Computed values

compound & symmetry & system & measured & theory & remark & average volume per atom [Å³ per atom] \\
\hline
K2HgSnSe4 & I-42m & - & volume = 28.27 Å³/atom (diffraction) & DFT (PBEsol) & - & 27.9 \\
HfNb$_{3}$Mo$_{2}$N$_{6}$ & P3m1 & - & - & DFT (LDA) & - & 10.3 \\
TeS$_{2}$ (tellurium disulfide) & C2 & - & - & vdW-DF-cx & doubtful: it relaxed to a cell whose proportions differ from the given one's by over 8% & 24.5 \\
Rb2AcLaSe4 & P2/m & - & - & SevenNet-l3i5 (machine-learned potential) & - & 36.0 \\
Al$_{2}$TeSe$_{4}$ & I4/m & under uniaxial strain of -2% in the [110] direction & - & DFT (PBEsol) & - & 24.7 \\
Mg$_{4}$ZnS$_{2}$Te$_{3}$ & Imm2 & - & - & DFT (r2SCAN) & - & 28.0 \\
Sc2ZrTiCu8 & I4/mmm & - & - & PET-OMat-S (machine-learned potential) & - & 14.8 \\
AgAlO$_{2}$ (silver aluminium oxide) & P6$_{3}$/mmc & - & volume = 11.09 Å³/atom (diffraction) & AM05 & - & 11.0 \\
α-stannous sulfide & - & under uniaxial strain of -2% in the [001] direction & unstrained SnS (Pnma): volume = 24.19 Å³/atom (diffraction) & DFT (r2SCAN) & - & 25.4 \\
CuAu-ordered GaAlAs2 & P-4m2 & - & - & SCAN+rVV10 & - & 22.6 \\
ZrPt$_{2}$Ni & P4/mmm & - & - & AM05 & - & 14.9 \\
Mg2PdZn & Immm & - & - & DFT (PBEsol) & - & 16.2 \\
Cu$_{2}$CdGeTeSSe$_{2}$ & Cm & - & - & hybrid DFT (HSE06) & - & 23.8 \\
CaAg$_{2}$In & Fm$\bar{3}$m & - & - & DFT (LDA) & - & 19.9 \\
Mg$_{2}$Hg$_{2}$ZnS$_{5}$ & Cm & - & - & AM05+U & - & 22.9 \\
Ba$_{2}$ZrSnO$_{6}$ & Fm$\bar{3}$m & P = 1.5 GPa & - & PET-MAD-S 1.6 (machine-learned potential) & - & 14.3 \\